Calculated properties

crystal & space group & case & theory & remark & result & lab value \\
\hline
GaZr6Sb & Pm-3 & - & WC & - & DOS within ~0.2 eV of EF 1.336 states/eV per atom & - \\
ZnHg2SeTe2 & Imm2 & - & r2SCAN & - & longest center-to-vertex distance in the Se coordination polyhedron 2.704 Å & - \\
W3Nb & Immm & at 8 GPa & rev-vdW-DF2 & - & volume per atom 15.9 A^3/atom & - \\
PtScMg & I4mm & - & LDA & - & volume per atom 17.7 A^3/atom & - \\
Al4CuIr3 & P4/mmm & - & PBEsol & - & DOS within ~0.2 eV of EF 0.327 states/eV per atom; shear modulus (VRH average) 85.67 GPa; Young's modulus (Voigt–Reuss–Hill average) 226.9 GPa; elastic stiffness coefficient c11 355.4 GPa; elastic stiffness coefficient c12 106.4 GPa; elastic stiffness coefficient c13 182.4 GPa & - \\
BaSnO3 (barium metastannate) & Pnma & - & LDA & - & calculated band gap 2.25 eV & BaSnO3 (cubic perovskite, Pm-3m): band gap 2.95 eV (single crystal, optical transmission) \\
ordered Mg0.5CdZn0.5SO & Pm & - & MACE-MPA-0 (machine-learned potential) & - & B0 78 GPa & - \\
Mn3HgSe2Te2 & P3m1 & - & AM05 & not the ground state & calculated band gap 0.00 eV & - \\